Simulation summary

formula; symmetry; system; expt.; functional; remark; result
monoclinic K6BiSbS8; Cm, monoclinic; -; -; PET-OMat-S+D3(BJ) (machine-learned potential); -; "highest zone-centre vibration of the computed cell 360.5 cm⁻¹; energy of mixing from K3SbS4 and K3BiS4 in the Cmc21 structure 0.686 meV/atom"
cubic ordered Zn0.75Cd0.25O; P-43m, cubic; -; -; revPBE; -; volume 13.7 Å³ per atom
(100)-oriented tetragonal TiVO4 surface; I-4m2, tetragonal; 5.7 Å thick film; -; GGA-PBE; -; work function 4.76 eV
(100)-oriented tetragonal Ga3P2As surface; I-4m2, tetragonal; 7.7 Å thick film; -; r²SCAN; -; electron affinity 4.10 eV
IrCoSi2; P21; (001) surface, 13.7 Å film; -; PW91; -; calculated band gap 0.00 eV
trigonal CaBe2CS; P3m1, trigonal; -; -; PET-OMat-S (machine-learned potential); without LO-TO splitting; highest zone-center phonon frequency 854 cm⁻¹
(010)-oriented orthorhombic ordered NiGe0.5Si0.5 surface; Pmc21, orthorhombic; 11.5 Å thick film; -; GGA-PBEsol; doubtful: it includes the strain energy of another functional's geometry; surface energy 2.20 J/m²
trigonal In2AlP2As; P3m1, trigonal; -; -; PET-OMAD-S+D3(BJ) (machine-learned potential); -; "shear modulus (Hill average) 30.34 GPa; Young's modulus (Hill average) 79.63 GPa; elastic constant C11 116.1 GPa; elastic constant C12 49.92 GPa; elastic constant C13 43.00 GPa; elastic constant C33 132.7 GPa"
rhombohedral Mo3C2P; R32, rhombohedral; neutral Mo vacancy (VMo), 24-atom host supercell, chemical potentials taken from the elemental phases; -; r²SCAN; doubtful: it includes the strain energy of another functional's geometry; formation energy 4.20 eV
(100)-oriented orthorhombic ordered Si0.5Ge0.5 surface; Pmma, orthorhombic; hydrogen-terminated film, 7.9 Å thick; -; PET-OMAD-S (machine-learned potential); -; surface energy relative to the bulk and H2 molecules 0.222 J/m²
Li3OCl; Pm-3m; neutral O vacancy, 40-atom cell, from the pure elements; -; GGA-PBEsol; -; formation energy 6.78 eV
Hf4ZrTiN6; C2/m; -; -; PET-OMat-S (machine-learned potential); -; formation energy -1.80 eV per atom
(110)-oriented cubic CsKS surface; F-43m, cubic; 8.2 Å thick film; -; PET-OMAD-S (machine-learned potential); -; surface energy 0.21 J/m²
(11-20)-oriented trigonal GaAl2As3 surface; P3m1, trigonal; 6.0 Å thick film; -; PBE0@PBE; -; electron affinity 4.40 eV
(010)-oriented monoclinic ordered Si0.75Ge0.25 surface; Cc, monoclinic; hydrogen-terminated film, 6.7 Å thick; -; revPBE; -; electron affinity 3.54 eV
rhombohedral ZrNCl (zirconium chloronitride); R-3m, rhombohedral; 2D sheet, 2 ML; bulk ZrNCl (R-3m): band gap = 3.0 eV; DFT-LDA; -; calculated band gap 1.79 eV
trigonal HfNbC2; P3m1, trigonal; substitutional Si impurity at the C site (SiC), 1/18 substitution; -; GGA-PBEsol; -; density of states within about 0.4 eV of the Fermi level 0.379 states/eV per atom
(11-20)-oriented trigonal Cs2PdC2 surface; P-3m1, trigonal; 5.7 Å thick film; -; GGA-PBE; -; "mean distance to the nearest neighbour 2.160 Å; distance between the film's outermost nuclei 3.691 Å; shortest distance between two atoms 1.273 Å"
(11-20)-oriented hexagonal-diamond germanium surface; P63/mmc, hexagonal; hydrogen-terminated film, 8.0 Å thick; -; DFT-LDA; doubtful: it includes the strain energy of another functional's geometry; surface energy relative to the bulk and H2 molecules 0.188 J/m²
(001)-oriented monoclinic ordered Ge0.4Si0.6 surface; C2/m, monoclinic; hydrogen-terminated film, 5.3 Å thick; -; DFT-LDA; -; electron affinity 2.96 eV
monoclinic SnGeSi4; Cm, monoclinic; -; -; r²SCAN; -; "lattice constant a 11.14 Å; lattice constant b 3.982 Å; lattice constant c 13.26 Å"
orthorhombic Cs2Pd2PtS4; Fmmm, orthorhombic; -; -; r²SCAN; doubtful: it includes the strain energy of another functional's geometry; energy of mixing from Cs2Pt3S4 and Cs2Pd3S4 in the Fmmm structure -3.748 meV/atom
orthorhombic CdCl2 (cadmium(II) chloride); Pnnm, orthorhombic; (001) face, 9.7 Å thick film; -; HSE; -; ionization potential 8.22 eV
beta-HgS; F-43m; neutral Hg vacancy, 32-atom cell; -; GGA-PBEsol; -; "mean outward shift of the defect site's first shell of neighbours -0.180 Å; largest shift of a host atom 0.180 Å"